## cubic WMo3 in Fm-3m, (210) slab
r²SCAN results
work function Φ: 4.15 eV

## rhombohedral PbFe3(PO4)(SO4)(OH)6 in R3m
r2SCAN+U results
crystallographic density Dx: 4.28 g/cm3
E_compound − E_competing phases: -8 meV per atom
lab value: density = 4.295 g/cm³ (corkite)

## tetragonal Bi2FeO6 in P42/mnm
r2SCAN+U results
mean atomic volume: 13.1 Å^3/atom

## tetragonal ZnGa2GeN4 in I-42m, (110) slab
r2SCAN+rVV10 results
electron affinity (semilocal DFT): 4.09 eV
E_vac − E_VBM (semilocal DFT): 6.18 eV

## hexagonal ScHfN2 in P63/mmc
r2SCAN+rVV10 results
remark: the magnetic order is undecided
maximum atomic magnetic moment μ_max: 0.06 Bohr magnetons
magnetic polarization J: 0.05 T
abs(P(EF)): 21 %

## triclinic MgNi8Co3(PO4)8 in P1
r2SCAN+U results
calculated energy gap: 3.64 eV

## cubic MgTe in F-43m
HSE results
calculated energy gap: 3.28 eV
lab value: band gap = 3.6 eV

## zinc-blende AlAs
DD-RSH-CAM with spin-orbit coupling results
calculated energy gap: 2.14 eV
lab value: band gap = 2.23 eV (sphalerite, 298 K)